WCrCN (I-4m2); PBEsol; lattice parameter a 4.210 Å; unit-cell parameter c 8.465 Å; ρ$_{calc}$ 11.59 g cm⁻³; average nearest-neighbour interatomic distance 2.065 Å; shortest C–neighbor distance in the first coordination shell 2.051 Å; longest C bond length in the first coordination shell 2.181 Å
H3TeCCl3 (P21/c), +2% uniaxial strain along [010], other dimensions held; r2SCAN+D3(BJ); average nearest-neighbour interatomic distance 1.751 Å; shortest Cl–neighbor distance in the first coordination shell 2.382 Å; longest Cl bond length in the first coordination shell 2.941 Å
Sn$_2$Cu$_5$Te$_7$ (C2, monoclinic), -2% axial strain in the [001] direction; LDA; density of states within about 0.4 eV of the Fermi energy 0.272 states/eV per atom
Ba2HfPbO6 (P4/mmm); r2SCAN (remark: without LO-TO splitting); top zone-centre optical mode 699 cm⁻¹
MoCrO$_6$ (Amm2, orthorhombic); r2SCAN; electron effective mass 0.96 m_e
Mn5FeSn2 (Amm2), +1.2% biaxial strain in the (010) plane; rev-vdW-DF2; computed band gap 0.0 eV
Bi$_2$Se$_2$Te, two-dimensional (2D) nanosheet; LDA; computed band gap 0.8 eV
tetragonal Hf2SrBaO6 (P4/mmm), +0.8% biaxial strain in the (001) plane; GLLB-SC; computed lowest direct bandgap 6.797 eV
ZrNbW$_2$N$_4$ (Pmm2, orthorhombic), (001) in-plane biaxial strain of -1.5%, no out-of-plane cell relaxation; r2SCAN; average nearest-neighbour interatomic distance 2.159 Å; shortest N–neighbor distance in the first coordination shell 2.122 Å; longest N bond length in the first coordination shell 2.260 Å
Cu3Ni (I4/mmm), +1% uniaxial strain along [100]; PET-MAD-S 1.6 (machine-learned potential); strain energy 0.394 meV/atom; uniaxial stress (+ tensile, − compressive) 1.111 GPa
AlInMnNi (P4/mmm, tetragonal), (001) in-plane biaxial strain of +3%, no out-of-plane cell relaxation; LDA; magnetic moment 0.6 μB per atom
Cu6Hg3As4S12 (R3), -2% uniaxial strain along [0001]; PBEsol; average lateral strain 0.571 %
rocksalt RbBr, P = 4 GPa; revTPSS; hole effective mass m$_h$* harmonically averaged over directions 1.158 m_e
Sn$_2$SiGe$_3$N$_8$ (Cm, monoclinic); PET-OMAD-S (machine-learned potential) (remark: without LO-TO splitting); top zone-centre optical mode 863 cm⁻¹
3C-SiC; LDA; cell volume per atom 10 Å^3/atom; vs expt.: volume = 10.35 Å³/atom (diffraction)
WTiC (Pna2$_1$, orthorhombic); PBEsol; density of states within about 0.4 eV of the Fermi energy 0.450 states/eV per atom
NbSnSe$_2$Te$_2$ (P2/m, monoclinic), (001) in-plane biaxial strain of -4.5%; rev-vdW-DF2; computed band gap 0.0 eV
IrMn (Cmmm, orthorhombic); LDA (remark: not the ground state; doubtful: it includes the strain energy of another functional's geometry); E$_{form}$ 0.3 eV atom⁻¹
Mg$_2$Au$_3$Zn (R-3m, rhombohedral); MACE-MPA-0 (machine-learned potential); cell volume per atom 19 Å^3/atom
Li$_2$Be$_2$CSe (P4mm, tetragonal); PBE+D3(BJ); E$_{form}$ -0.3 eV atom⁻¹
Al$_2$Pb (Fm-3m, cubic); PBE (remark: without LO-TO splitting); top zone-centre optical mode 150 cm⁻¹
SnGeSb$_4$Te$_8$, two-dimensional (2D) nanosheet; rSCAN (remark: doubtful); E$_{vac}$ − E$_{VBM}$ 5.3 eV
InS, two-dimensional (2D) nanosheet; MACE-MPA-0 (machine-learned potential) (remark: without LO-TO splitting); top zone-centre optical mode 280 cm⁻¹
LiInO2 (I41/amd), +1% uniaxial strain along [001]; PBE; cell volume per atom 12 Å^3/atom